Simulation summary

PBEsol run on Cu2MoBr6 in R-3 finished: density of electronic states g(E) within roughly 0.2 eV on either side of the Fermi level = 0.516 states/eV per atom, spin polarization near EF = 99.27 %, largest local magnetic moment (spin contribution) = 2.260 μ_B
SevenNet-0 (machine-learned potential) run on intermetallic PdNiCuSn in #119 finished: bulk modulus B0 = 149 GPa
PBEsol+SOC run on Ba2LuZrO6 in C2/m finished: density of electronic states g(E) within roughly 0.2 eV on either side of the Fermi level = 1.025 states/eV per atom
HSE06 run on Ni4AlGe3 in Im-3m finished: heat of formation = -0.25 eV per atom
HSEsol run on barium gold silicide (BaAu2Si2) in #69 finished: density of electronic states g(E) within roughly 0.4 eV on either side of the Fermi level = 0.306 states/eV per atom
PET-MAD-S 1.6 (machine-learned potential) run on In3B2AsSb4 in #160 finished: C44 = 24.44 GPa, Poisson's ratio from the Hill-averaged bulk and shear moduli = 0.284, empirical Vickers hardness estimate = 4.124 GPa, polycrystalline longitudinal sound velocity = 3.935 km s⁻¹, speed of sound (shear waves, polycrystal) = 2.163 km s⁻¹, θD^el = 241.1 K
HSE06 run on Cd3Zn2S4Se in #160, uniaxial strain ∥ [11-20]: -1% finished: mean atomic volume = 23.8 Å^3/atom
r2SCAN run on molybdenum silicide (MoSi) in #221 (remark: without LO-TO splitting) finished: ω_max(Γ) = 284 1/cm
PET-OMat-S (machine-learned potential) run on Ge3HfO8 in Cmmm finished: direction-averaged lattice contribution to the thermal conductivity at 300 K = 11.77 W/m·K, directionally averaged lattice thermal conductivity at 300 K without isotope scattering = 11.95 W/m·K
Stillinger-Weber (force field) run on Hg2Zn5S5Te2 in #160 finished: C44 = 24.93 GPa, Poisson's ratio from the Hill-averaged bulk and shear moduli = 0.345, polycrystalline longitudinal sound velocity = 4.893 km s⁻¹, speed of sound (shear waves, polycrystal) = 2.379 km s⁻¹, θD^el = 276.8 K
r2SCAN-L run on LaSb2B2N in #139 finished: mean atomic volume = 18.7 Å^3/atom
PBEsol run on scandium thallium tin bromide (ScTlSnBr6) in #149, uniaxial strain ∥ [1-100]: -0.75% finished: mean atomic volume = 34.8 Å^3/atom
HSE06 run on SnSi3 in R-3m, -1.5% biaxial strain in the (0001) plane finished: calculated band-gap energy = 0.53 eV
HSE06 run on Au2SiSb in #160 finished: density of electronic states g(E) within roughly 0.2 eV on either side of the Fermi level = 0.403 states/eV per atom, average Fermi velocity = 9.470 10⁵ m/s
r2SCAN+rVV10 run on intermetallic TiHfAu in #164 finished: density of electronic states g(E) within roughly 0.2 eV on either side of the Fermi level = 0.993 states/eV per atom
r2SCAN run on intermetallic Mo3Ru2Ni in #187 finished: lowest zone-center optical phonon frequency (negative if imaginary) = 65.63 1/cm
PET-MAD-S 1.6 (machine-learned potential) run on Al3B2Sb5 in #160 finished: heat of formation = 0.16 eV per atom
PBEsol run on LiVO3 (lithium metavanadate) in #8 finished: speed of sound (shear waves, polycrystal) = 2.253 km s⁻¹, θD^el = 305.4 K
PET-OMAD-S (machine-learned potential) run on rock-salt TiN in Fm-3m finished: mean atomic volume = 9.3 Å^3/atom; vs measured: volume 9.49 Å³/atom (diffraction)
HSE03 run on Ta2O5 (tantala) in #59, -3% biaxial strain in (001), no Poisson relaxation finished: calculated band-gap energy = 3.96 eV; vs measured: unstrained Ta2O5 (Amm2): band gap 4.0 eV (powder, diffuse reflectance)
DD-RSH-CAM run on Ag2CdZn3AlGaS8 in #1 finished: calculated smallest valence-to-conduction band gap at the same k-point = 3.503 eV
r2SCAN run on cesium lithium mercury sulfide (CsLiHgS2) in #119 finished: calculated smallest valence-to-conduction band gap at the same k-point = 1.671 eV
PET-OMAD-S (machine-learned potential) run on Nb4VCrC2N4 in #8 finished: lowest zone-center optical phonon frequency (negative if imaginary) = 169.7 1/cm
r2SCAN+D3(BJ) run on TiSnS4 in P-3m1, +0.75% biaxial strain in the (0001) plane finished: E(ε) − E(0) = 1.196 meV/atom, average in-plane stress (σxx + σyy)/2 (tensile > 0) = 1.240 GPa